formula	symmetry	case	theory	remark	result	expt.
Ba2PbWO6	I4/m	on the lattice of Ba2CaWO6	PBEsol	-	calculated bandgap 1.44 eV	-
GaN	R-3m	-	LDA	-	cell volume per atom 11.5 Å3/atom	GaN (P63mc): volume = 11.52 Å³/atom (diffraction)
rhombohedral HfSSe	R3m	uniaxially strained by -1.2% along [11̄00]	PBE+D3(BJ)	-	strain-induced change in total energy 1.274 meV/atom; axial stress under uniaxial loading (tensile positive) -1.433 GPa	-
tetragonal SnFe₂PbO₆	P4/mmm	-	MACE-MPA-0 (machine-learned potential)	without LO-TO splitting	top zone-centre optical mode 544 1/cm	-